According to GGA-PBEsol, tetragonal magnesium boron nitride (P4/mmm) (+1.2% uniaxial deformation along [110]) (remark: doubtful: the gap is so narrow that the bands may be crossed or inverted) has a theoretical smallest direct gap of 0.290 eV. At the GGA-PBEsol level, rhombohedral Ni$_{2}$LaSi (R-3m) shows a mean Fermi velocity of 4.233 10⁵ m/s, a Drude plasma energy (mean over directions) of 4.938 eV, a Drude plasma energy (in the basal plane) of 5.557 eV, a Drude plasma energy (along c) of 3.377 eV, a resistivity times mean free path, ρλ (mean over directions) of 11.05 10⁻¹⁶ Ω m² and a resistivity times mean free path, ρλ (in the basal plane) of 8.776 10⁻¹⁶ Ω m². At the mBJ level, monoclinic ZrHf$_{2}$S$_{2}$Se$_{4}$ (C2/m) (-3% (001) biaxial strain, out-of-plane dimension fixed) shows a theoretical smallest direct gap of 0.979 eV. According to r²SCAN, tetragonal Sn$_{2}$YIn (P4/mmm) has a lowest optical phonon at the zone centre (negative if imaginary) of 61.62 cm⁻¹. According to vdW-DF2, CaIrCoSi2 (I-4m2) has a formation energy of -0.69 eV per atom. According to r²SCAN, alpha-zinc pyrovanadate (-1.5% uniaxial deformation along [001]) has a static dielectric constant of 9.4. In the lab, unstrained Zn2V2O7 (C2/c) shows a static permittivity of 9.67 (polycrystal, microwave dielectric measurement). According to r²SCAN, tetragonal ordered ZnS$_{0.4}$Te$_{0.6}$ (I-4m2) has a lattice constant a of 4.144 Å, a lattice constant c of 28.76 Å, a density of 5.203 g/cm³ and a mean distance to the nearest neighbour of 2.504 Å. At the r²SCAN level, orthorhombic Ca$_{4}$NPTe (Cmcm) shows a mean electronic relative permittivity of 6.809 and a long-wavelength refractive index (mean over directions) of 2.609. At the RPA@r²SCAN level, trigonal IrSrNaH$_{6}$ (P3m1) shows a formation energy of -0.48 eV per atom. At the HISS level, rhombohedral Al$_{2}$Ga$_{3}$PSb$_{4}$ (R3m) shows a volume of 26.9 Å³ per atom. According to EAM (force field), hexagonal Cu$_{2}$TaAg (P-6m2) (remark: without LO-TO splitting) has a highest zone-center phonon of 214 cm⁻¹. According to r²SCAN+rVV10, tetragonal Mg$_{2}$Hg$_{2}$Sr (I4/mmm) has a density of states within about 0.2 eV of the Fermi level of 0.516 states/eV per atom. At the MS0 level, monoclinic Cu$_{2}$AgIr (P2/m) (remark: doubtful: it includes the strain energy of another functional's geometry) shows a formation energy of 0.26 eV per atom. According to HSE, rhombohedral ordered Cs$_{1.5}$Li$_{1.5}$As (R-3m) (remark: without LO-TO splitting) has a highest zone-center phonon of 484 cm⁻¹. At the MVS level, trigonal CuNiRu (P3m1) shows a density of states within about 0.2 eV of the Fermi level of 1.107 states/eV per atom and a mean Fermi velocity of 3.219 10⁵ m/s. According to HSE, triclinic SnCuF$_{6}$ (P-1) (-1.5% uniaxial deformation along [010]) has a lowest optical phonon at the zone centre (negative if imaginary) of 83.94 cm⁻¹.